NaRhSe2 (R-3m, No. 166); HSE06; theoretical VBM–CBM gap 1.66 eV
Al5RhPt2 (P3m1); r2SCAN; density 8.611 g cm⁻³; average distance from each atom to its closest neighbor 2.555 Å; lattice constant a 2.892 Å; c-axis length 16.72 Å; average distance from the Al site to its 12 nearest neighbors 2.790 Å
K3Ag3SbAs (R3m, No. 160), at 3 GPa; PBEsol; median energy of optical excitations 2.591 eV
In4SnC2S (P-6m2, No. 187); PBEsol; E_form 0.50 eV/atom
Sr2GeO4 (Fddd, No. 70), -0.8% uniaxial strain along [100]; rigid-ion Morse (force field); strain-induced change in total energy 0.319 meV atom⁻¹; uniaxial stress (tension positive) -0.763 GPa
Ti6Mn5Al (Immm, No. 71); PBEsol; DOS within ~0.4 eV of E_F 1.043 states/eV per atom
BaLaCuS2Se (Cmcm, No. 63), +3% biaxial strain in the (100) plane; HSE06; theoretical E_g^dir 2.143 eV
Ti2Se5S (Pm); GAM; DOS within ~0.2 eV of E_F 0.111 states/eV per atom
NaZnCoH6 (P312, No. 149); HSEsol; CBM effective mass 0.86 m_0
C4H8N3O4As (P1); HSE06+D3 (remark: doubtful: two programs disagree under rVV10); b 6.425 Å
Pb2FeTaO6 (P4/mmm, No. 123), -3.6% biaxial strain in the (110) plane, other dimensions held; r2SCAN (remark: not the ground state); DOS within ~0.2 eV of E_F 0.107 states/eV per atom; degree of spin polarisation around E_F -51.27 %; maximum local spin moment 3.993 μB; strain-induced change in total energy 47.82 meV atom⁻¹; average of the two in-plane principal stresses (tension taken as positive) -17.57 GPa [expt.: unstrained Pb2FeTaO6 (alloy, R3m): ordered moment 3.08 μB (for Fe, 10 K, neutron powder diffraction)]
FeRh2Al4 (I4/mmm, No. 139); r2SCAN; DOS within ~0.2 eV of E_F 0.361 states/eV per atom; G_H 101.0 GPa; modulus of elasticity (Hill average) 253.8 GPa; elastic constant C11 292.7 GPa; elastic constant C12 110.4 GPa; elastic constant C13 117.3 GPa